AsBaCdF [P4/nmm, No. 129] / GGA-PBEsol / calculated band-gap energy 0.91 eV
wurtzite GaAs [P63mc] / GW (G0W0@PBE) / calculated band-gap energy 1.28 eV; vs measured: GaAs (sphalerite, F-43m): band gap = 1.43 eV (at Γ)
ordered Al0.5Ga0.5P0.5As0.5 [P3m1, No. 156], 3 + 3 superlattice / HSE06@PBE / calculated band-gap energy 1.92 eV
ordered HgTe0.25S0.25Se0.5 [P3m1, No. 156], 1 + 1 superlattice / r2SCAN meta-GGA / calculated band-gap energy 0.00 eV
MoS2 (molybdenum disulfide), two-dimensional structure, two layers, turned 180°, S over Mo / PBE+D3(BJ) / calculated band-gap energy 1.20 eV
ordered Sn0.25Ge0.75Se [Pm, No. 6] / GGA-PBEsol / calculated band-gap energy 0.00 eV
GaAlSb2 [P3m1] / GGA-PBEsol / calculated band-gap energy 0.15 eV
AsSbSe2Te, two-dimensional structure, two layers, turned 180°, Se over Te / HSE03 (remark: doubtful: the k-points may have missed a band edge, or a crossing of bands) / calculated band-gap energy 0.72 eV
TiAu [P-6m2], 1 + 1 superlattice / GGA-PBE / calculated band-gap energy 0.00 eV
As2SSc2SeZr [Pmmm, No. 47], 1 + 1 superlattice / AM05 / calculated band-gap energy 0.00 eV
ordered In0.75Al0.25P [Cm, No. 8] / GW (G0W0@PBE) / calculated band-gap energy 1.81 eV; vs measured: In0.75Al0.25P (alloy, P63mc): band gap = 2.05 eV (nanostructure, 300 K, cathodoluminescence)
Bi2SeTe2, sheet, two layers, turned 180°, Te over Te / HSE06 hybrid DFT / calculated band-gap energy 1.12 eV